Computed values

Within r2SCAN+U and HSE06, NiGaCrO4 (No. 74) is found to have an ε_inf of 4.26, an ionic dielectric constant of 4.81, a RI of 2.06, a n_max − n_min of 0.050, a sub-bandgap reflectance of 0.121 and an α_e of 8.80 Å³ per formula unit.
ZnAlCrS4 (Imma) was studied in HSE06, where its ε_inf equals 6.52, its RI equals 2.55, its n_max − n_min equals 0.094, its sub-bandgap reflectance equals 0.191 and its α_e equals 19.4 Å³ per formula unit.
Within r2SCAN, BaSrCaWO6 (No. 2) is found to have an ε_inf of 4.08, an ionic dielectric constant of 20.2, a RI of 2.02, a n_max − n_min of 0.010, a sub-bandgap reflectance of 0.114 and an α_e of 17.4 Å³ per formula unit.
Within HSE06, DyAgSe2 (No. 19) is found to have an ε_inf of 7.27, a RI of 2.70, a n_max − n_min of 0.118, a sub-bandgap reflectance of 0.210 and an α_e of 16.0 Å³ per formula unit.
Within r2SCAN, KNO3-III is found to have an ε_inf of 2.17, an ionic dielectric constant of 2.19, a RI of 1.47, a n_max − n_min of 0.200, a sub-bandgap reflectance of 0.037 and an α_e of 5.06 Å³ per formula unit. Experiment gives KNO3 (Pnma) a refractive index of 1.335 (at 589 nm, lower of two listed indices). Experiment gives KNO3 (orthorhombic nitre, Pnma) a size of the birefringence of 0.17 (at 589 nm).
Within HSE06, SrLaMnNbO6 (Pc) is found to have an ε_inf of 4.45, a RI of 2.11, a n_max − n_min of 0.024, a sub-bandgap reflectance of 0.127 and an α_e of 16.9 Å³ per formula unit.
Within HSE06, Na2CS3 (No. 15) is found to have an ε_inf of 3.54, a RI of 1.88, a n_max − n_min of 0.326, a sub-bandgap reflectance of 0.094 and an α_e of 14.1 Å³ per formula unit.
AgTa2F12 (No. 2) was studied in HSE06, where its ε_inf equals 2.36, its RI equals 1.54, its n_max − n_min equals 0.084, its sub-bandgap reflectance equals 0.045 and its α_e equals 15.6 Å³ per formula unit.
LiTcO4·3H2O (No. 186) was studied in HSE06, where its ε_inf equals 2.69, its RI equals 1.64, its n_max − n_min equals 0.069, its sub-bandgap reflectance equals 0.059 and its α_e equals 11.9 Å³ per formula unit.
Within r2SCAN, K2Ca(CO3)2 (No. 166) is found to have an ε_inf of 2.47, an ionic dielectric constant of 4.06, a RI of 1.57, a n_max − n_min of 0.157, a sub-bandgap reflectance of 0.049 and an α_e of 11.8 Å³ per formula unit. In the lab, it shows a refractive index of 1.453 (at 589 nm, along c).
Within HSE06, MgMn3Te4 (No. 115) is found to have an ε_inf of 5.78, a RI of 2.40, a n_max − n_min of 0.016, a sub-bandgap reflectance of 0.170 and an α_e of 37.0 Å³ per formula unit.
Within r2SCAN, Hf2RuPdSb2 (No. 122) is found to have an ε_inf of 16.1, an ionic dielectric constant of 6.65, a RI of 4.01, a n_max − n_min of 0.023, a sub-bandgap reflectance of 0.361 and an α_e of 24.9 Å³ per formula unit.
Within r2SCAN, BaC2 (No. 15) is found to have an ε_inf of 3.37, an ionic dielectric constant of 6.55, a RI of 1.83, a n_max − n_min of 0.074, a sub-bandgap reflectance of 0.087 and an α_e of 7.38 Å³ per formula unit.
Within HSE06, CuC6H8O4·2H2O (No. 2) is found to have an ε_inf of 2.61, a RI of 1.61, a n_max − n_min of 0.168, a sub-bandgap reflectance of 0.055 and an α_e of 16.4 Å³ per formula unit.
Ag3(SeO4)F (No. 215) was studied in r2SCAN, where its ε_inf equals 3.99, its ionic dielectric constant equals 5.22, its RI equals 2.00, its n_max − n_min equals 0.000, its sub-bandgap reflectance equals 0.111 and its α_e equals 15.8 Å³ per formula unit.
InTaO4 (No. 30) was studied in r2SCAN, where its ε_inf equals 4.56, its ionic dielectric constant equals 14.1, its RI equals 2.14, its n_max − n_min equals 0.078, its sub-bandgap reflectance equals 0.131 and its α_e equals 9.42 Å³ per formula unit.